Q: What does r2SCAN+U give for BiCoO(AsO4) (P-1)?
A: The formation energy is -1.48 eV per atom.

Task: estimate the PBE result for orthorhombic NaNbO$_{3}$ (Cmcm, orthorhombic).
Answer: formation energy -2.43 eV per atom
Experimentally, NaNbO3 (orthorhombic perovskite, Pbcm) has a formation enthalpy of -1299 kJ/mol (powder, 298 K, oxide melt solution calorimetry with thermochemical cycle).